First-principles data

formula	symmetry	case	functional	remark	result	experiment
HgSbSeS2	-	two-dimensional crystal	HSE06@PBE	-	electron affinity (EA) 4.52 eV	-
α-GeSe	-	two-dimensional crystal, 1 layer	SCAN	-	ionization potential (IP) 4.63 eV	GeSe (orthorhombic (GeS-type, Pnma)): ionisation energy = 5.47 eV (photoemission)
(001) tetragonal PbF2 surface	P4_12_12	6.0 Å film	SevenNet-0 (machine-learned potential)	doubtful	surface formation energy 0.31 J/m²	-
(11-20) trigonal ordered Al0.5Ga0.5P surface	P3m1	5.8 Å film	PBE	-	surface formation energy 0.79 J/m²	-
PtPdSi2	Pmn21	(100) surface, 5.3 Å film	PBE	doubtful: it includes the strain energy of another functional's geometry	surface formation energy 1.46 J/m²	-
NaCuSe	Cmme	neutral Se interstitial, under +0.8% of biaxial strain in the (110) plane, 24-atom cell	PBE	-	displacement d_max of the most displaced host atom 1.014 Å	-
W3MoSi8	Cmmm	neutral W vacancy (site 1 of 2), 36-atom cell	PBE	-	DOS within ~0.4 eV of EF 0.135 states/eV per atom	-
orthorhombic Cs4PF	Pmn2_1	-	PBEsol	-	lattice parameter along the a axis 5.658 Å; cell length b 8.656 Å; length of lattice vector c 10.70 Å; density ρ 3.685 g/cm^3; mean nearest-neighbour distance 3.006 Å; minimum atomic pair distance r_min 2.837 Å	-
hexagonal Sc6FeSb2	P-62m	-	PBEsol	-	V/N 21.0 Å³/atom	volume = 21.81 Å³/atom (diffraction)
(0001) rhombohedral Fe2O3 surface	R-3c	4.4 Å film	PBEsol	doubtful	net magnetic moment μ 0.27 Bohr magnetons per atom	-
4H-SiC	P63mc	Sb substituting for Si (site 2 of 2), 1 in 16	PBE+D3(BJ)	-	theoretical maximum bandgap in the neighbourhood of the Fermi energy 2.280 eV; theoretical E_LUMO − E_HOMO 0.000 eV	undoped SiC (4H, P63mc): band gap = 3.26 eV (below 5 K)
rhombohedral ordered AlP0.5As0.25Sb0.25	R3m	Te-on-Sb substitution, 1 in 4	PBE+D3	doubtful: it includes the strain energy of another functional's geometry	energy of substitution 0.03 eV	-
orthorhombic WCrGe2Si2	Amm2	Ga-on-Si substitution (next to 3 Cr, 5 Ge and 2 W), 1 in 12	PBE	-	lattice parameter along the a axis 4.574 Å; cell length b 4.576 Å; length of lattice vector c 7.990 Å; average of the 10 shortest interatomic distances from the doping site 2.682 Å; volume change per atom 0.549 %	-
rhombohedral ordered Sn0.5Si0.5C	R3m	Al-on-Si substitution, 1 in 7	PBE	-	energy of substitution 0.57 eV	-
(001) rock-salt PbSe surface	Fm-3m	15.3 Å film	SCAN	-	ionization potential (IP) 4.55 eV	-
tetragonal ordered In0.5Ga0.25Al0.25Sb	P-4m2	neutral Ga antisite on the Sb site (next to 2 Ga and 2 In), 32-atom cell, from the pure elements	PET-OMat-S (machine-learned potential)	-	defect formation energy 0.99 eV	-
(11-20) wurtzite GaP surface	-	5.8 Å film	revPBE	-	ionization potential (IP) 5.62 eV	GaP (F-43m): ionisation energy = 5.83 eV (photothreshold)
sodalite-type ZnO	-	-	PBE	-	V/N 15.1 Å³/atom	ZnO (P63mc): volume = 11.90 Å³/atom (298 K, diffraction)
cubic MgAg2Al	Fm-3m	-	LDA	-	DOS within ~0.4 eV of EF 0.243 states/eV per atom	-
monoclinic ordered Ga0.75Al0.25As0.5P0.25Sb0.25	Pm	-	PBEsol	doubtful	effective mass of electrons 0.15 mₑ	-
monoclinic Sn2GeSSe5	Cm	two-dimensional crystal, 1 layer	r2SCAN	doubtful	ionization potential (IP) 6.29 eV	-
orthorhombic NbHf2VO8	C222	-	PBE+U	doubtful: it includes the strain energy of another functional's geometry	mixing enthalpy with respect to C222 NbHf3O8 and C222 NbV3O8 -116.8 meV/atom	-
(110) tetragonal AgCuZn2 surface	P4/mmm	6.4 Å film	PBE	doubtful	DOS within ~0.2 eV of EF 0.386 states/eV per atom	-
(110) Mo surface	-	6.7 Å film	r2SCAN+D3(BJ)-ATM+SOC	-	surface formation energy 3.43 J/m²	Mo (bcc, Im-3m): mean surface energy = 2.2 J/m²
trigonal Ge5Si2C	P3m1	neutral Si monovacancy (next to 4 Ge), under -0.5% of biaxial strain in the (0001) plane (on the ordered crystal's own axes), 32-atom cell, from the pure elements	LDA	-	defect formation energy 1.56 eV	-
(0001) rhombohedral Ti2O3 surface	R-3c	6.9 Å film	PBEsol+D3(BJ)	-	surface formation energy 2.43 J/m²	-
monoclinic ordered Ta0.25Nb0.75As0.25P0.75	Cm	neutral P monovacancy (site 3 of 3), 24-atom cell	r2SCAN	-	DOS within ~0.4 eV of EF 0.361 states/eV per atom	-
trigonal InGa5P6	P3m1	-	PBE+D3(BJ)	-	theoretical maximum bandgap in the neighbourhood of the Fermi energy 0.884 eV; theoretical E_LUMO − E_HOMO 0.884 eV	-
orthorhombic ThReB4	Cmmm	Mn-on-Re substitution, 1 in 4	PBEsol	-	energy of substitution -0.08 eV	-
orthorhombic Ti3MoAl8	Amm2	neutral C interstitial defect, 36-atom cell	optB88-vdW	-	DOS within ~0.4 eV of EF 0.561 states/eV per atom	-
orthorhombic ordered InP0.5As0.25Sb0.25	Pmm2	-	PET-OMat-S (machine-learned potential)	-	V/N 29.6 Å³/atom	-
C15 ZrV2	Fd-3m	-	r2SCAN	-	DOS within ~0.4 eV of EF 1.804 states/eV per atom	-